Calculated properties

compound	symmetry	case	functional	remark	result	measured
Ca1 Mg11 Pd1	#12	-	hybrid DFT (HSE06)	-	average DOS within approximately ±0.4 eV of the Fermi level 0.406 states/eV per atom	-
alpha-quartz GeO2	#154	-	DFT (PBEsol)	-	V/N 13.6 Å³ per atom	volume 13.54 Å³/atom (298 K, diffraction)
Co2AgCu	I4/mmm	(100) surface, 8.9 Å film	hybrid DFT (HSE06)	doubtful	average DOS within approximately ±0.2 eV of the Fermi level 0.159 states/eV per atom; electron spin polarization in an energy window around E_F 2.15 %	-
Ga2 In3 P5	#44	neutral antisite Ga on the P sublattice (Ga_P) (site 1 of 3), 30-atom cell	vdW-DF2	doubtful	total spin magnetic moment of the cell 0.330 μ_B; largest local magnetic moment (spin contribution) 0.047 μ_B	-
Al2Se3	-	(110) film, about 7 Å thick, with S for the outermost Se	mBEEF	-	IP 7.06 eV	-
LuSn2	Cmcm	(001) surface, 8.5 Å film	DFT (PBEsol)	-	average DOS within approximately ±0.2 eV of the Fermi level 0.516 states/eV per atom	-
Ge2 O6 Zr1	#162	-	DFT (r2SCAN)	-	V/N 10.5 Å³ per atom	-
Nb1 O8 Ti1 W2	#65	-	HISS+SOC	-	average DOS within approximately ±0.4 eV of the Fermi level 0.197 states/eV per atom	-